Computed values

1. barium calcium tantalate (space group P63/mmc, no. 194): r²SCAN volume 15.6 Å³ per atom
2. ordered NiGe0.5Si0.5 (space group Pmc21, no. 26), +1.5% equibiaxial strain in (001): PBE+rVV10L volume 13.1 Å³ per atom
3. ordered Si0.5Ge0.5 (space group P63/mmc, no. 194): r2SCAN+rVV10 volume 17.7 Å³ per atom
4. elemental tin (space group Pm-3m, no. 221), at 0.5 GPa: GGA-PBE volume 29.2 Å³ per atom [expt.: Sn (I41/amd) at ambient pressure: volume = 27.05 Å³/atom (diffraction)]
5. Y4AlN5 (space group R-3m, no. 166): BLYP volume 14.0 Å³ per atom
6. ordered In0.25Ga0.75As0.75Sb0.25 (space group Cm, no. 8), uniaxially strained by +4.5% along [001]: CHGNet 0.3.0 (machine-learned potential) volume 26.7 Å³ per atom
7. Zn2SnGeO6 (space group R3): rigid-ion Morse (force field) volume 10.5 Å³ per atom
8. GeSe (space group P63mc): DFT-LDA volume 26.3 Å³ per atom [expt.: GeSe (Pnma): volume = 22.91 Å³/atom (diffraction)]